DFT results

Zr₂CB in P4/mmm, tetragonal, at the lattice parameters of Zr₂CN; MACE-MPA-0 (machine-learned potential); C44 136.4 GPa; Poisson's ratio (Voigt–Reuss–Hill average) 0.279; longitudinal wave velocity of the polycrystalline aggregate 8.725 km s⁻¹; transverse wave speed cT in a polycrystalline solid 4.831 km s⁻¹; θD from elastic constants 689.0 K
AlGaP₂ in R3m, rhombohedral, at the lattice parameters of GaAlAs₂; SevenNet-0 (machine-learned potential); C44 34.98 GPa; Poisson's ratio (Voigt–Reuss–Hill average) 0.157; longitudinal wave velocity of the polycrystalline aggregate 5.690 km s⁻¹; transverse wave speed cT in a polycrystalline solid 3.631 km s⁻¹; θD from elastic constants 414.0 K
Hg₄SSe₂Te in P3m1, trigonal; DFT (PBEsol); C44 11.44 GPa; Poisson's ratio (Voigt–Reuss–Hill average) 0.376; longitudinal wave velocity of the polycrystalline aggregate 2.910 km s⁻¹; transverse wave speed cT in a polycrystalline solid 1.299 km s⁻¹; θD from elastic constants 141.6 K
BaLiP in P6̄2m, hexagonal; MACE-MPA-0 (machine-learned potential); C44 27.76 GPa
AlW₄Mo₂Ta in P4/mmm, tetragonal; MACE-MPA-0 (machine-learned potential); C44 91.22 GPa; Poisson's ratio (Voigt–Reuss–Hill average) 0.353; longitudinal wave velocity of the polycrystalline aggregate 5.292 km s⁻¹; transverse wave speed cT in a polycrystalline solid 2.522 km s⁻¹; θD from elastic constants 335.1 K
AlYN₂ in P4/mmm, tetragonal, external pressure of 3 GPa; PET-OMAD-S (machine-learned potential); C44 135.0 GPa
Mg₄CdO₅ in I4̄m2, tetragonal; PET-OMat-S (machine-learned potential); C44 59.19 GPa; Poisson's ratio (Voigt–Reuss–Hill average) 0.330; longitudinal wave velocity of the polycrystalline aggregate 6.703 km s⁻¹; transverse wave speed cT in a polycrystalline solid 3.379 km s⁻¹; θD from elastic constants 478.1 K
B₂AlN₃ in I4̄m2, tetragonal; MACE-MPA-0 (machine-learned potential); C44 205.8 GPa
La₂CaSe₄ in I4̄2d, tetragonal; PET-MAD-S 1.6 (machine-learned potential); C44 25.59 GPa; Poisson's ratio (Voigt–Reuss–Hill average) 0.272; longitudinal wave velocity of the polycrystalline aggregate 4.076 km s⁻¹; transverse wave speed cT in a polycrystalline solid 2.282 km s⁻¹; θD from elastic constants 253.4 K
SiGe₃ in P4̄m2, tetragonal; DFT-LDA; C44 71.24 GPa; Poisson's ratio (Voigt–Reuss–Hill average) 0.203; hardness (Vickers, empirical estimate) 8.898 GPa; longitudinal wave velocity of the polycrystalline aggregate 5.726 km s⁻¹; transverse wave speed cT in a polycrystalline solid 3.497 km s⁻¹; θD from elastic constants 415.5 K
Sn₂CaPbO₆ in P4/mmm, tetragonal; SevenNet-l3i5 (machine-learned potential); C44 64.98 GPa; Poisson's ratio (Voigt–Reuss–Hill average) 0.273; longitudinal wave velocity of the polycrystalline aggregate 5.958 km s⁻¹; transverse wave speed cT in a polycrystalline solid 3.328 km s⁻¹; θD from elastic constants 460.5 K
InGaS3 in P63/mmc; PET-OMAD-S (machine-learned potential); C44 38.03 GPa; Poisson's ratio (Voigt–Reuss–Hill average) 0.352; longitudinal wave velocity of the polycrystalline aggregate 4.965 km s⁻¹; transverse wave speed cT in a polycrystalline solid 2.372 km s⁻¹; θD from elastic constants 288.2 K
NbTaC₂ in P6̄m2, hexagonal; PET-OMat-S (machine-learned potential); C44 59.96 GPa
WC-type WN; PET-MAD-S 1.6 (machine-learned potential); C44 91.45 GPa; Poisson's ratio (Voigt–Reuss–Hill average) 0.331; longitudinal wave velocity of the polycrystalline aggregate 5.712 km s⁻¹; transverse wave speed cT in a polycrystalline solid 2.873 km s⁻¹; θD from elastic constants 443.3 K
In₃P₂As in P3m1, trigonal; PBE+D3(BJ); C44 25.19 GPa; Poisson's ratio (Voigt–Reuss–Hill average) 0.295; hardness (Vickers, empirical estimate) 4.366 GPa; longitudinal wave velocity of the polycrystalline aggregate 4.467 km s⁻¹; transverse wave speed cT in a polycrystalline solid 2.409 km s⁻¹; θD from elastic constants 267.8 K
Ti3SiS8 in R-3m; PET-OMAD-S (machine-learned potential); C44 26.64 GPa; Poisson's ratio (Voigt–Reuss–Hill average) 0.249; longitudinal wave velocity of the polycrystalline aggregate 5.396 km s⁻¹; transverse wave speed cT in a polycrystalline solid 3.120 km s⁻¹; θD from elastic constants 390.6 K
TaZrCSi in R3m, rhombohedral; SevenNet-l3i5 (machine-learned potential); C44 98.37 GPa; Poisson's ratio (Voigt–Reuss–Hill average) 0.299; longitudinal wave velocity of the polycrystalline aggregate 5.711 km s⁻¹; transverse wave speed cT in a polycrystalline solid 3.060 km s⁻¹; θD from elastic constants 412.0 K
Fe7Co4Ni3 in P4mm; MACE-MPA-0 (machine-learned potential); C44 129.8 GPa
HgZn₃SeSTe₂ in P3m1, trigonal; Stillinger-Weber (force field); C44 23.17 GPa
PbZrBa₂O₆ in P4/mmm, tetragonal; MACE-MPA-0 (machine-learned potential); C44 60.07 GPa; Poisson's ratio (Voigt–Reuss–Hill average) 0.272; longitudinal wave velocity of the polycrystalline aggregate 5.536 km s⁻¹; transverse wave speed cT in a polycrystalline solid 3.100 km s⁻¹; θD from elastic constants 408.4 K
Al₂PSb in R3m, rhombohedral, external pressure of 2 GPa; PET-OMat-S (machine-learned potential); C44 28.48 GPa
GeSi₂ in P3̄m1, trigonal; PET-OMAD-S (machine-learned potential); C44 41.68 GPa
BiMgRb in P4/nmm, tetragonal; PET-OMAD-S (machine-learned potential); C44 8.75 GPa; Poisson's ratio (Voigt–Reuss–Hill average) 0.243; longitudinal wave velocity of the polycrystalline aggregate 2.551 km s⁻¹; transverse wave speed cT in a polycrystalline solid 1.487 km s⁻¹; θD from elastic constants 150.1 K
CuAu-ordered Ga2AsSb in P-4m2; DFT-LDA (remark: doubtful); C44 45.16 GPa; Poisson's ratio (Voigt–Reuss–Hill average) 0.261; hardness (Vickers, empirical estimate) 5.412 GPa; longitudinal wave velocity of the polycrystalline aggregate 4.450 km s⁻¹; transverse wave speed cT in a polycrystalline solid 2.532 km s⁻¹; θD from elastic constants 286.7 K
ScGaIn₂As₄ in P3m1, trigonal; MACE-MPA-0+D3(BJ) (machine-learned potential); C44 8.92 GPa
wurtzite AlP in P63mc; PET-OMAD-S+D3(BJ) (machine-learned potential); C44 33.14 GPa; Poisson's ratio (Voigt–Reuss–Hill average) 0.297; hardness (Vickers, empirical estimate) 6.097 GPa; longitudinal wave velocity of the polycrystalline aggregate 7.620 km s⁻¹; transverse wave speed cT in a polycrystalline solid 4.093 km s⁻¹; θD from elastic constants 501.6 K; vs experimental value: AlP (F-43m): Debye temperature = 687 K (300 K); AlP (zincblende, F-43m): Knoop hardness = 500 kgf/mm² (300 K)
L12 InAg₃; DFT (PBEsol); C44 45.78 GPa
MgCdZn3S5 in R3m; MACE-MPA-0+D3(BJ) (machine-learned potential); C44 16.59 GPa; Poisson's ratio (Voigt–Reuss–Hill average) 0.355; longitudinal wave velocity of the polycrystalline aggregate 5.040 km s⁻¹; transverse wave speed cT in a polycrystalline solid 2.389 km s⁻¹; θD from elastic constants 289.4 K
HfSiC2 in P63mc; PET-OMAD-S (machine-learned potential); C44 33.59 GPa; Poisson's ratio (Voigt–Reuss–Hill average) 0.349; longitudinal wave velocity of the polycrystalline aggregate 5.762 km s⁻¹; transverse wave speed cT in a polycrystalline solid 2.776 km s⁻¹; θD from elastic constants 394.6 K
Ni₆FeMn in P4/mmm, tetragonal; PET-OMat-S (machine-learned potential); C44 134.1 GPa
In₂PSb in P3m1, trigonal; DFT (PBEsol); C44 19.25 GPa; Poisson's ratio (Voigt–Reuss–Hill average) 0.304; hardness (Vickers, empirical estimate) 3.480 GPa; longitudinal wave velocity of the polycrystalline aggregate 3.955 km s⁻¹; transverse wave speed cT in a polycrystalline solid 2.099 km s⁻¹; θD from elastic constants 223.9 K
Au; DFT (PBEsol); C44 37.69 GPa; Poisson's ratio (Voigt–Reuss–Hill average) 0.430; longitudinal wave velocity of the polycrystalline aggregate 3.308 km s⁻¹; transverse wave speed cT in a polycrystalline solid 1.160 km s⁻¹; θD from elastic constants 151.8 K; vs experimental value: C44 = 42 GPa (cubic, single crystal, 296.5 K), Poisson's ratio = 0.42 (hard drawn), longitudinal speed of sound = 3.24 km/s (polycrystal, 295 K), transverse speed of sound = 1220 m/s, or 1.22 km/s, Debye temperature = 165 K (low-temperature value)